First-principles data

[PBE+D2] ScCu2InO4 (C2/m): calculated band gap = 1.19 eV
[B3LYP] cinnabar-type cadmium(II) telluride (P3121, no. 152): calculated band gap = 0.99 eV; vs experiment: CdTe (phase not stated): band gap 1.5 eV (unstressed)
[PBE+D3(BJ)] AlInAsSb (P3m1, no. 156): elastic constant C44 = 21.13 GPa, Poisson's ratio (Hill average) = 0.285, Vickers hardness (empirical estimate) = 4.043 GPa, longitudinal speed of sound in a polycrystal = 4.283 km/s, transverse speed of sound in a polycrystal = 2.349 km/s, elastic Debye temperature = 253.9 K
[DFT (PBEsol)] La2ScRuO6 (P4/mmm), at 1.5 GPa (remark: doubtful): spin polarisation near the Fermi level = -20.78 %, largest spin moment on one atom = 0.488 μB
[PET-OMAD-S (machine-learned potential)] Al2BiLaO6 (R32, no. 155), (0001) biaxial strain, ε_∥ = +1.5%, ε_⊥ = 0: energy relative to the unstrained cell = 6.970 meV/atom, mean in-plane stress, positive in tension = 6.599 GPa
[rev-vdW-DF2] 1T-hafnium disulphide (remark: without LO-TO splitting): top optical phonon = 327 cm-1; vs experiment: highest zone-centre phonon 338 cm⁻¹ (Raman at room temperature)
[DFT (PBE)] ZrHfIn2Si2 (P-3m1, no. 164), external pressure of 6 GPa: change in volume = -5.305 %
[DFT (PBE)] zinc(II) sulfide (ZnS) (R3m, no. 160), +1.5% shear deformation between [11-20] and [0001]: hole mass (harmonic mean over directions) = 0.421 m_e, energy relative to the unstrained cell = 0.399 meV/atom, shear stress = 0.423 GPa; vs experiment: unstrained ZnS (phase not stated): hole mass 0.58 m_e
[r2SCAN meta-GGA] HInO2 (Pmn21): lattice constant a = 3.299 Å, lattice constant b = 4.597 Å, lattice constant c = 5.300 Å, density = 6.109 g/cm³, mean distance to the nearest neighbour = 1.432 Å; vs experiment: a = 3.27, b = 4.56, c = 5.26 Å (diffraction, on the paper's own axes), density 6.25 g/cm³ (X-ray density)
[PBE0] GeSi2O6 (C222): calculated smallest direct gap = 7.361 eV
[GW (G₀W₀@PBE)] zinc-blende gallium(III) arsenide (F-43m, no. 216): calculated band gap = 0.57 eV; vs experiment: band gap 1.42 eV (zincblende, 300 K, spectroscopic ellipsometry)
[DFT (PBEsol)] Cr5Te8 (C2/m, no. 12), (001)-plane biaxial strain: +2%: density of states within about 0.4 eV of the Fermi level = 0.417 states/eV per atom, spin polarisation near the Fermi level = 18.89 %, largest spin moment on one atom = 2.801 μB
[MACE-MPA-0 (machine-learned potential)] Mg4PbSiO8 (F-43m), +2% biaxial strain in the (111) plane: volume = 11.4 Å³/atom
[DFT (PBEsol)] Li3Cd (Fm-3m), -0.75% uniaxial strain along [111]: lattice constant a = 6.556 Å, density = 3.140 g/cm³, mean distance to the nearest neighbour = 2.820 Å, shortest distance from Li to its first shell of neighbours = 2.819 Å, longest distance from Li to its first shell of neighbours = 2.846 Å, mean transverse strain = 0.171 %
[DFT (PBE)] MnNbC (Pnc2, no. 30) (remark: doubtful: it includes the strain energy of another functional's geometry): energy of formation = -0.21 eV/atom
[DFT-LDA] LiLu2Pt (Fm-3m), -0.8% uniaxial strain along [001]: calculated band gap = 0.00 eV
[DFT (PBEsol)] VAlO3 (R32), +1.5% biaxial strain in the (0001) plane, other dimensions held: spin polarisation near the Fermi level = 100 %, largest spin moment on one atom = 1.830 μB, energy relative to the unstrained cell = 6.883 meV/atom, mean in-plane stress, positive in tension = 8.261 GPa
[DFT (PBEsol)] VInSe4 (P21/c, no. 14), [010] axis strained uniaxially by +0.5%: volume = 21.1 Å³/atom
[MACE-MPA-0 (machine-learned potential)] MgLi6O4 (P63mc, no. 186): lowest optical phonon at the zone centre (negative if imaginary) = -162.4 cm⁻¹
[DFT (PBE)] Bi2CoO6 (P42/mnm, no. 136), lattice parameters set to CoSb2O6 values: density of states within about 0.4 eV of the Fermi level = 0.419 states/eV per atom
[GLLB-SC] rock-salt magnesium selenide (Fm-3m, no. 225): mean electron mass = 0.33 m_e
[LDA (VWN)] Sn2Cu3Ni3 (Pm, no. 6): density of states within about 0.2 eV of the Fermi level = 0.521 states/eV per atom
[DFT (PBEsol)] Cs2AgAsBr6 (Fm-3m): density = 4.886 g/cm³, mean distance to the nearest neighbour = 2.893 Å, lattice constant a = 10.80 Å, mean distance from the As site to its 6 nearest neighbours = 2.648 Å
[SevenNet-l3i5 (machine-learned potential)] V2MnCoO7 (C2, no. 5): shear modulus (Hill average) = 28.13 GPa, Young's modulus (Hill average) = 77.07 GPa